Computed values

Crystal; Symmetry; Functional; Volume [Å³/atom]; measured
As1 H1 Sr1 Zn1; P3m1; r²SCAN; 18.6; -
Ac2 Fe1 Ir1 O8; P-1; r²SCAN+U; 13.8; -
molybdenum trioxide; P6_3/m; r²SCAN; 15.4; MoO3 (Pnma): volume 12.68 Å³/atom (293 K, diffraction)
Fe1 Sb1 Ti1; Pnma; r²SCAN; 17.1; -
Co2 La1 P2; P4/nmm; r²SCAN; 15.1; -
Mn3 S8 V1; P6_3mc; r²SCAN; 18.1; -
Ga1 Ge1 Sc1 Zn1; Pmmm; r²SCAN; 16.8; -
Cu1 P1 Se3; C2/m; r²SCAN+rVV10; 22.4; -
Cr3TeO8; P63mc; r²SCAN+U; 11.3; -
Br1 O2 Rb2; C2/m; r²SCAN+rVV10; 27.9; -
schneiderhöhnite (Fe4As5O13); -; r²SCAN+U; 13.7; volume 13.43 Å³/atom (diffraction)
K3 Pm1 Sb2 Te6; C2/m; r²SCAN+rVV10; 35.6; -
ordered CaZr0.5Ti0.5As2; P2/m; r²SCAN; 22.2; -
W2NiIr9; P4/mmm; r²SCAN; 14.2; -
Ge2 Sr3 Zn2; C2/m; r²SCAN; 27.2; -
Fe(HF2)F2; C2/c; r²SCAN+U+rVV10; 10.6; -
Se5 Ta1; Cmcm; r²SCAN+rVV10; 24.8; -
Au1 Ca3 Sr1; P2_1/m; r²SCAN; 38.9; -
Li6 O6 Pa1; R-3m; r²SCAN; 11.7; -
Fe1 Ir2 Ni1; P4/mmm; r²SCAN; 12.8; -
As1 Ti1 Zr1; Pnma; r²SCAN; 17.7; -
Al4 Fe4 Ga4 Sc1; I4/mmm; r²SCAN; 14.3; -
C20H20Cl4I2N4; P-1; r²SCAN+rVV10; 11.4; -
K2 Na1 O12 Pu3; R-3m; r²SCAN+U; 16.2; -